First-principles data

r2SCAN+D3(BJ)-ATM predicts that KLiSnS2 (C2/m, monoclinic) has a mean electronic relative permittivity of 4.294 and a long-wavelength refractive index (mean over directions) of 2.072.
r2SCAN+D3(BJ) predicts that Ba3Lu4O9 (R32, rhombohedral) (+2% biaxial strain in the (0001) plane) has a mean electronic relative permittivity of 3.994, a long-wavelength refractive index (mean over directions) of 1.998 and a birefringence (extraordinary less ordinary index) of 0.028.
PBEsol predicts that beta-Ga2Se3 (Cc) (+1.6% biaxial strain in the (001) plane) (remark: doubtful) has a mean electronic relative permittivity of 8.281 and a long-wavelength refractive index (mean over directions) of 2.878. As measured, unstrained Ga2Se3 (F-43m) has a refractive index of 2.7 (Wemple-DiDomenico fit to the index from reflectance below the gap). As measured, unstrained Ga2Se3 (phase not stated) has an electronic permittivity of 8.9.
r2SCAN+D3(BJ) predicts that CsRbN3I (P42_12, tetragonal) has a mean electronic relative permittivity of 2.821, a long-wavelength refractive index (mean over directions) of 1.680 and a birefringence (extraordinary less ordinary index) of -0.114.
PBEsol gives CdZnSe2 (P-4m2, tetragonal) (-2% biaxial strain in the (001) plane) (remark: doubtful) a mean electronic relative permittivity of 8.644 and a long-wavelength refractive index (mean over directions) of 2.940.
r2SCAN+D4 gives Li2InAlSeS3 (P1, triclinic) a mean electronic relative permittivity of 4.500 and a long-wavelength refractive index (mean over directions) of 2.121.
PBEsol predicts that HgMg4SSe4 (R3m) (remark: doubtful) has a mean electronic relative permittivity of 5.955 and a long-wavelength refractive index (mean over directions) of 2.440.
LDA gives BaCl2 (P-62m) a mean electronic relative permittivity of 3.356, a long-wavelength refractive index (mean over directions) of 1.832 and a birefringence (extraordinary less ordinary index) of -0.024. As measured, BaCl2 (α, Pnma) has a refractive index of 1.73 (at 589 nm).